Computed values

compound	space group	case	theory	remark	result	experiment
LiAgI2O6	P3	-	MACE-MPA-0 (machine-learned potential)	-	largest normal-mode wavenumber at the simulation cell's Brillouin-zone center 733.0 cm-1	-
Sm (samarium)	P63/mmc	(0001) surface, 6.1 Å film	PBE	-	WF 2.88 eV	Sm (rhombohedral, R-3m): work function 2.7 eV
LaYAl2O6	R32	-	PBE	-	calculated maximum gap around the Fermi energy 4.713 eV; calculated energy gap between occupied and unoccupied states 4.713 eV	-
InAlO3	R3c	Pb-on-Al substitution (PbAl), 1 in 8	PBE+D3	-	net spin magnetic moment per cell 0.926 Bohr magnetons; maximum site-projected spin moment 0.435 Bohr magnetons	-
TaWC	P3m1	(11-20) surface, 7.7 Å film	PET-OMAD-S (machine-learned potential)	-	E_surf 3.60 J/m²	-
anatase hafnium dioxide	I41/amd	neutral vacant O site (VO), 30-atom cell, O-rich	PBE	doubtful: it includes the strain energy of another functional's geometry	formation energy E_f 6.38 eV	-
TaW2	P-3m1	(10-10) surface, 7.9 Å film	r2SCAN	doubtful: it includes the strain energy of another functional's geometry	E_surf 3.62 J/m²	-
beta-silicon nitride	-	-	PW91	doubtful: it includes the strain energy of another functional's geometry	E_f -1.05 eV/atom	formation enthalpy -828 kJ/mol (powder, 298.15 K, fluorine combustion calorimetry)
Ni2Ge	P63/mmc	In substituting for Ge, 1 in 12	PBEsol	-	electronic DOS in a window of about ±0.4 eV centered on the Fermi energy 0.568 states/eV per atom	-
wurtzite HgSe	P63mc	(10-10) surface, 15.1 Å film	HSE06	-	calculated VBM–CBM gap 0.77 eV	bulk HgSe (F-43m): band gap 0.0 eV (zero-gap material)
Si7CGe6	Cm	-	LAK	doubtful: it includes the strain energy of another functional's geometry	E_f 0.19 eV/atom	-
zinc-blende beryllium sulphide	F-43m	(1 1 0) surface, 20.7 Å film	WC	doubtful: it includes the strain energy of another functional's geometry	E_surf 0.93 J/m²	-